First-principles data

At the rSCAN level, ZrTiNbN3 in P3m1 shows a density of states within about 0.2 eV of the Fermi level of 0.387 states/eV per atom. According to r2SCAN+D3(BJ), HgZn2Sn in F-43m has a mean Fermi velocity of 11.86 10⁵ m/s. At the r2SCAN level, YV2F11 in I4/mcm shows a largest spin moment on one atom of 0.980 μB. According to HSE06@PBE, germanium difluoride in P2_12_12_1 (+4.5% uniaxial strain along [001], other dimensions held) has a calculated band gap of 5.2 eV. At the LDA level, Hg4CBr4 in I4/mmm (remark: doubtful: it includes the strain energy of another functional's geometry) shows a formation energy of 0.2 eV/atom. At the MACE-MPA-0 (machine-learned potential) level, LaRu3Si2 in P6/mmm (+1.5% uniaxial strain along [0001]) shows a volume of 17 Å³/atom. Measurements on unstrained LaRu3Si2 (P63/m) find a volume of 16.55 Å³/atom (diffraction). At the PET-OMat-S (machine-learned potential) level, Li4AuInSn2 in R-3m shows a volume of 18 Å³/atom. At the PET-OMat-S (machine-learned potential) level, Be3ZnSe4 in P-43m shows a formation energy of -0.8 eV/atom. At the PET-MAD-S 1.6 (machine-learned potential) level, HfZr2SnS8 in I-4 shows a volume of 21 Å³/atom. According to PBEsol, VRuSi in F-43m has a lowest optical phonon at the zone centre (negative if imaginary) of 209.2 cm⁻¹. According to PBEsol, MnP-type nickel germanide (-2.25% uniaxial strain along [100]) has a volume of 13 Å³/atom. Measurements on unstrained NiGe (Pnma) find a volume of 13.40 Å³/atom (diffraction). According to CHGNet 0.3.0 (machine-learned potential), cubic perovskite strontium stannate has a bulk modulus of 158 GPa.